DFT results

formula; space group; system; theory; remark; result; observed
cubic perovskite SrNbO3; Pm-3m; -1% uniaxial strain along [001]; GGA-PBEsol; -; mean atomic volume 13 A^3/atom; unstrained SrNbO3 (Pnma): volume = 13.07 Å³/atom (diffraction)
cuprous oxide; Fm-3m; -; SevenNet-l3i5 (machine-learned potential); doubtful: the cell is unstable against strain in DFT; "Hill-averaged shear modulus GH 11.04 GPa; Young's modulus (Voigt–Reuss–Hill average) 32.54 GPa; elastic tensor component C11 240.5 GPa; elastic tensor component C12 186.4 GPa; elastic tensor component C44 5.45 GPa"; "Cu2O (Cu2O type, Pn-3m): shear modulus = 10.3 GPa (293 K, Hill average from single-crystal elastic constants, ultrasonic pulse); Cu2O (Pn-3m): Young's modulus = 30.12 GPa"
Co2Pt5RuSi8; Cm; -; LDA; -; DOS within ~0.4 eV of EF 0.247 states/eV per atom; -
monoclinic silver carbonate; -; -; r²SCAN; -; mean atomic volume 13 A^3/atom; volume = 12.57 Å³/atom (diffraction)
rutile tungsten dioxide; P42/mnm; -; LDA; -; bulk elastic modulus 331 GPa; -
MnTe; P63/mmc; -; SCAN; -; largest atomic spin magnetic moment 4.114 μ_B; ordered moment = 5 μB (NiAs type, for Mn)
Ti8Si7Ge; P2/m; -; TPSS; -; DOS within ~0.4 eV of EF 0.594 states/eV per atom; -
ScNi2O4; P-1; -; r²SCAN; -; largest atomic spin magnetic moment 0.600 μ_B; -
WMoO4; Cmmm; +0.75% uniaxial strain along [010]; GGA-PBE; -; "longest W–neighbour distance in the first coordination sphere 2.047 angstrom; average strain perpendicular to the loading direction -0.110 %"; -
NbSiC2; R3m; -1.5% uniaxial strain along [1-100]; GGA-PBEsol; -; mean atomic volume 12 A^3/atom; -
SnGeSi4O12; C2; -2.4% biaxial strain in the (001) plane; HSE06@PBE; -; calculated direct gap Eg,dir 5.724 eV; -
Hf2TiGeO8; Cm; -; optB88-vdW; -; calculated band-gap energy 3.0 eV; -
niobium phosphide; I41md; -; AM05; -; mean atomic volume 15 A^3/atom; -
NaCl-type ytterbium telluride; -; -; HSE; 4f levels left out; calculated direct gap Eg,dir 3.295 eV; -
GeSnSTe; R3m; -; MACE-MPA-0 (machine-learned potential); -; lowest optical-branch frequency at the BZ center (negative for an imaginary mode) 58.22 cm-1; -
LiFeS2; C2/m; +1.5% biaxial strain in the (001) plane; GGA-PBEsol; -; "largest atomic spin magnetic moment 0.914 μ_B; strain energy 3.924 meV atom⁻¹; avg. in-plane stress (+ = tension) 3.176 GPa"; -
titanium disulfide; I-42d; at 1.5 GPa; GGA-PBEsol; -; "lattice parameter a 5.199 angstrom; length of lattice vector c 9.929 angstrom; ρ_calc 2.771 g/cm³; avg. NN distance rNN 2.253 angstrom; smallest first-neighbour distance of titanium 2.253 angstrom; longest Ti–neighbour distance in the first coordination sphere 2.253 angstrom"; TiS2 (CdI2 type, P-3m1) at ambient pressure: density = 3.242 g/cm³ (single crystal, measured density)
KCrVO5; Pmn21; -; PBE+U; -; "lattice parameter a 3.848 angstrom; length of lattice vector b 5.885 angstrom; length of lattice vector c 10.91 angstrom"; -
Mg4CuO5; I4/mmm; -1% biaxial strain in the (001) plane; PET-OMat-S (machine-learned potential); -; mean atomic volume 10 A^3/atom; -
Hf2GeSi3; C2; -; r²SCAN; -; formation energy per atom -0.5 eV per atom; -
LaLuY2O6; Pm; -3% uniaxial strain along [010], other dimensions held; WC; -; directional harmonic mean hole mass ⟨1/mh*⟩⁻¹ 1.028 m_e; -
Bi2Se2Te; -; 2D sheet; PBEsol+D3(BJ); -; E_vac − E_VBM 5.8 eV; -
cubic zirconium carbide; -; -; revPBE; -; "elastic tensor component C44 154.8 GPa; Poisson's ratio (Voigt–Reuss–Hill average) 0.200; longitudinal wave velocity of the polycrystalline aggregate 8.180 km/s; vt (polycrystal) 5.011 km/s; θD^el 696.6 K"; C44 = 159.3 GPa (rock salt, single crystal), Poisson's ratio = 0.196, longitudinal speed of sound = 8.24 km/s (298 K), Debye temperature = 690 K (NaCl type, from elastic constants)
half-Heusler ScPdSb; F-43m; +0.75% biaxial strain in the (110) plane; GGA-PBE; without LO-TO splitting; top zone-centre optical mode 201 cm-1; -
2H-CuGaO2; P63/mmc; -0.8% biaxial strain in the (0001) plane; GW (G0W0 from PBEsol); -; calculated band-gap energy 1.9 eV; unstrained CuGaO2 (phase not stated): optical gap = 3.6 eV (direct absorption edge, at F and L points)
InGa2P3; Imm2; -2% biaxial strain in the (001) plane; GGA-PBEsol; -; "longest Ga–neighbour distance in the first coordination sphere 2.356 angstrom; perpendicular strain ε⊥ along the (001) normal 1.895 %"; -
TiRuO3; R3c; -1% uniaxial strain along [0001]; MACE-MPA-0 (machine-learned potential); -; "strain energy 0.412 meV atom⁻¹; uniaxial stress (tension positive) -1.306 GPa"; -
GeSb2S4; R-3m; +1% biaxial strain in the (0001) plane; LDA; doubtful: it relaxed to a cell whose proportions differ from the given one's by over 8%; mean atomic volume 21 A^3/atom; -
NiCu2Zn; P4/mmm; -; GGA-PBE; -; "lattice parameter a 3.601 angstrom; length of lattice vector c 3.706 angstrom; ρ_calc 8.676 g/cm³; avg. NN distance rNN 2.547 angstrom"; a = 3.635, c = 3.635 Å (diffraction)
Zn6SeTe5; P3m1; -1% uniaxial strain along [1-100]; r²SCAN; -; average electron effective mass 0.17 m_e; -
CdHfBi2; R-3m; -; PET-OMat-S (machine-learned potential); -; formation energy per atom 0.0 eV per atom; -
CuZnNI; R3m; -; GGA-PBE; -; mean atomic volume 18 A^3/atom; -